Calculations on SrCaAuSb (space group I-4m2, no. 119) with DFT (r2SCAN) yield a volume per atom of 28 Å^3/atom.
Calculations on Zn2Pb3S3Se2 (space group R-3m, no. 166) with hybrid DFT (HSE06) yield a volume per atom of 23 Å^3/atom.
Calculations on Cs3RbTe4 (space group Pm, no. 6) with DFT (PBEsol) yield an orientationally averaged effective hole mass (harmonic average) of 0.576 m_e, a polycrystalline shear modulus in the Voigt-Reuss-Hill approximation of 8.63 GPa, a modulus of elasticity (Hill average) of 21.45 GPa, a maximum phonon frequency at Γ (simulation cell) of 167.7 cm⁻¹, an E_mix (ref. CsTe and RbTe, both Pbam) of 3.595 meV per atom and a Hill-averaged Poisson ratio of 0.242.
Calculations on ZnCd2HgSe4 (space group Cm, no. 8) with hybrid DFT (HSE06) yield an orientationally averaged effective hole mass (harmonic average) of 0.273 m_e and an E_mix (ref. CdHgSe2 and ZnCdSe2, both Cm) of 6.059 meV per atom.
With HSE06+D3(BJ), we obtain for MgCd2Cl6 (space group C2/m) (remark: without LO-TO splitting) a highest-frequency Γ mode without LO–TO splitting of 306 cm⁻¹.
Calculations on CdSn2ZnTe4 (space group C2/m, no. 12) with DFT (r2SCAN) yield a heat of formation of -0.3 eV atom⁻¹.
Calculations on RuRh (space group P-6m2, no. 187) with PET-OMat-S (machine-learned potential) yield a heat of formation of 0.0 eV atom⁻¹.
With SevenNet-l3i5 (machine-learned potential), we obtain for NiSb2 (space group Fm-3m, no. 225) a second-order elastic constant C11 of 116.6 GPa, a second-order elastic constant C12 of 60.21 GPa and a second-order elastic constant C44 of -12.27 GPa.
Calculations on SnGe3 (space group P3m1, no. 156) (uniaxial [11-20] strain of -3%) with HSEsol yield a DOS near EF (about ±0.2 eV) of 0.028 states/eV per atom.
With DFT (PBEsol), we obtain for La3YSe8 (space group Cm, no. 8) a volume per atom of 28 Å^3/atom.
With DFT (PBEsol), we obtain for InTe (space group Pnnm) a volumetric mass density of 6.920 g/cm³, an average nearest-neighbour interatomic distance of 2.913 Å, a lattice parameter a of 4.396 Å, a unit cell dimension b of 12.03 Å, a lattice parameter c of 4.402 Å and a mean distance d_avg of the 3 nearest atoms from the Te site of 3.047 Å. Experimentally, InTe (I4/mcm) has a density of 6.29 g/cm³ (298 K).
Calculations on Co2LiSn (space group Fm-3m, no. 225) with PET-OMat-S (machine-learned potential) yield a longitudinal sound speed in the polycrystalline material of 5.106 km s⁻¹, a polycrystalline shear wave velocity of 2.778 km s⁻¹ and a θD from elastic constants of 390.9 K.
With rev-vdW-DF2, we obtain for 2H-SnS2 (space group P-3m1) a calculated bandgap of 1.2 eV. Experimentally, SnS2 (P-3m1) has a band gap of 2.3 eV (hexagonal).
With DFT (r2SCAN), we obtain for Mg3CdO4 (space group R-3m) (on the lattice of Mg3ZnO4) an average nearest-neighbour interatomic distance of 2.079 Å and a mean distance d_avg of the 6 nearest atoms from the Cd site of 2.269 Å.
Calculations on Fe2CoPtNi2 (space group P4mm, no. 99) (-0.8% equibiaxial strain in (110)) with PET-OMat-S (machine-learned potential) yield an energy difference ΔE with respect to the unstrained lattice of 0.893 meV per atom and an average in-plane stress (tensile positive) of -1.536 GPa.
Calculations on Mo2Ni (space group I4/mcm, no. 140) (lattice fixed to that of Ta2Ni) with hybrid DFT (HSE06) yield a lowest zone-center optical phonon frequency (negative if imaginary) of 97.71 cm⁻¹.
Calculations on Zn3Cd2In2S8 (space group F222, no. 22) (-1.2% equibiaxial strain in (001)) with DFT (LDA) yield a volume per atom of 22 Å^3/atom.
Calculations on SnGe3C2 (space group P3m1, no. 156) (-1.6% equibiaxial strain in (0001)) with hybrid DFT (HSE06) yield a volume per atom of 16 Å^3/atom.
Calculations on La2PdAl6 (space group P-3m1, no. 164) with DFT (r2SCAN) yield a heat of formation of -0.5 eV atom⁻¹.
Calculations on MgBe3O4 (space group Cm, no. 8) with DFT (LDA) yield a polycrystalline shear modulus in the Voigt-Reuss-Hill approximation of 88.13 GPa, a modulus of elasticity (Hill average) of 229.2 GPa, a maximum phonon frequency at Γ (simulation cell) of 891.3 cm⁻¹, an E_mix (ref. BeO and MgO, both P63mc) of 131.4 meV per atom, a Hill-averaged Poisson ratio of 0.300 and a longitudinal sound speed in the polycrystalline material of 10.10 km s⁻¹.
With BLYP, we obtain for CaSc2HfO6 (space group R-3, no. 148) a volume per atom of 15 Å^3/atom.
Calculations on LaYOs2Ge2Si4 (space group Amm2, no. 38) with DFT (PBEsol) yield a compression modulus of 128 GPa.
With DFT (PBEsol), we obtain for ScInN2 (space group R3m, no. 160) (-1% equibiaxial strain in (0001)) a lowest zone-center optical phonon frequency (negative if imaginary) of 101.6 cm⁻¹, an orientation-averaged phonon thermal conductivity at 300 K of 61.04 W/(m K), a κph(300 K) perpendicular to the c axis of 73.17 W/(m K), a lattice thermal conductivity κL along c at 300 K of 36.76 W/(m K) and a mean phonon thermal conductivity κph at 300 K, excluding phonon-isotope scattering of 61.34 W/(m K).
With AM05, we obtain for PdPt2Sb2 (space group R-3m, no. 166) a compression modulus of 138 GPa.
With DFT (r2SCAN), we obtain for Y3AlN (space group Pm-3m) an electron-phonon interaction constant lambda of 0.222 and an electron mean free path at 300 K of 9.155 nm.
With hybrid DFT (HSE06), we obtain for AgZn4 (space group C2/m) a lowest zone-center optical phonon frequency (negative if imaginary) of 74.10 cm⁻¹.
With SevenNet-l3i5 (machine-learned potential), we obtain for η-AuSn4 (space group Ccce, no. 68) (+0.8% equibiaxial strain in (010)) an energy difference ΔE with respect to the unstrained lattice of 0.318 meV per atom and an average in-plane stress (tensile positive) of 0.233 GPa.
Calculations on Cd2Hg3S5 (space group R3m, no. 160) with Stillinger-Weber (force field) yield a volume per atom of 25 Å^3/atom.
With r2SCAN+SOC, we obtain for HfSc3Ti4P4 (space group I4mm) a DOS near EF (about ±0.4 eV) of 0.668 states/eV per atom and an E_mix (ref. ScTiP and HfTiP, both P4/nmm) of -0.654 meV per atom.
With r2SCAN+D3(BJ)-ATM, we obtain for tetragonal BiOBr (space group P4/nmm) a volume per atom of 21 Å^3/atom. In experiments on BiOBr (P4/nmm), the volume is 20.64 Å³/atom (diffraction).
With r2SCAN+SOC, we obtain for Zr4W (space group I4/m, no. 87) a calculated bandgap of 0.0 eV.
Calculations on Ag2HfCl2Br4 (space group C2/m, no. 12) with DFT (r2SCAN) yield a CBM effective mass of 0.84 m_e.